Computed values

B2LaN3 (Cm) by PBEsol, harmonic -> lowest non-acoustic phonon frequency at Γ using the PBEsol functional (negative values denote imaginary modes) 204 cm⁻¹, ω_max(Γ) (PBEsol, no NAC) 1180 cm⁻¹, minimum phonon wavenumber over wave vectors that double the unit cell (DFT-PBEsol, negative when imaginary) 50 cm⁻¹, most negative imaginary-mode wavenumber calculated with the PBEsol functional (0 if none) 0 cm⁻¹, maximum lattice vibrational frequency at the PBEsol level 1336 cm⁻¹, average phonon frequency (PBEsol) 598 cm⁻¹
WO3 (tungsten trioxide) (P21/c) by HSE06 -> calculated energy gap 3.24 eV [experiment: WO3 (phase not stated): band gap = 2.7 eV (indirect, approximate)]
AsO6Re (R-3) by r2SCAN -> atomic volume 10.7 Å³ per atom
AlBe2MgN3 (P63mc), window: 770 1100 by r2SCAN -> strongest IR peak position (770–1100 cm⁻¹) 988 cm⁻¹, IR intensity of the strongest mode between 770 and 1100 cm⁻¹ 738 km/mol per formula unit, ΣI_IR/V (770–1100 cm⁻¹) 12.67 km/mol per Å³, IR intensity ratio I_max(770–1100 cm⁻¹)/I_total(full spectrum) 10 %, maximum phonon frequency ω_max at the Gamma point (no NAC) 1089 cm⁻¹
K2NiH2 (Fdd2) by r2SCAN -> calculated density 2.08 g/cm3, decomposition energy ΔE_d (compound minus competing phases) 251 meV/atom, cohesive energy (E_coh) 2.19 eV/atom
Ba2F3SbTe2 (Pmn21), spin-unpolarized by rev-vdW-DF2 -> calculated min. direct gap 0.42 eV
Cs2SiO2Te (Cmc21), temperature: 300 by Boltzmann equation in PET-MAD, on a structure that the potential relaxed and DFT didn't -> off-diagonal share of the lattice thermal conductivity at 300 K in an MLIP-based BTE calculation 21 %, 4-phonon scattering normalised by total scattering for heat-transporting modes at 300 K (phonon Boltzmann equation, MLFF) 24 %, thermal-conductivity-weighted median phonon mean free path at 300 K from the BTE with a machine-learning interatomic potential 3.1 nm
LiSi4Ti4 (C2/m) by a learned potential, harmonic, on a structure that the potential relaxed and DFT didn't -> wavenumber of the lowest-lying q = 0 optical phonon computed with an ML potential (negative for an unstable mode) 135 cm⁻¹, maximum phonon frequency at Γ from a machine-learned interatomic potential (no NAC) 655 cm⁻¹, lowest vibrational wavenumber among modes that double the unit cell (machine-learned force field, negative when imaginary) 84 cm⁻¹, most negative phonon frequency (MLIP, 0 if no imaginary modes) 0 cm⁻¹, phonon ω_max (MLIP) 655 cm⁻¹, first moment of the normalised phonon DOS from a machine-learned potential 300 cm⁻¹
F6Pb2Sn (Pcc2) by r2SCAN, of the electrons alone, at long wavelengths -> birefringence 0.033, optical index n 1.848
ClNO2Rb2 (Pmc21) by HSE06+D3 -> formation energy from the elements -1.38 eV/atom
H10LaRe (P-6m2) by r2SCAN -> atomic volume 7.6 Å³ per atom
Bi2Cl4HgSe2 (C2/m) by PBEsol -> ε_∞ 7.21, frequency of the lowest Γ-point optical mode 30 cm⁻¹, highest optical phonon frequency for q → 0 including the nonanalytic term 249 cm⁻¹, average polar-mode frequency ⟨ω⟩ 53 cm⁻¹
AgCdLaP2 (P3m1) by r2SCAN -> ε_∞ 13.24, frequency of the lowest Γ-point optical mode 69 cm⁻¹, highest optical phonon frequency for q → 0 including the nonanalytic term 290 cm⁻¹
Na5SbS4I2 (Amm2) by r2SCAN -> r2SCAN-calculated ε_inf 3.48
Cs2F4Hg (I4/mmm) by DD-r2SCANH with spin-orbit coupling -> calculated energy gap 6.21 eV
PtO2 (platinum dioxide) (R-3m) by HSE06 -> calculated energy gap 2.98 eV [experiment: PtO2 (P-3m1): band gap = 1.8 eV (nanostructure, quoted from Jin et al.)]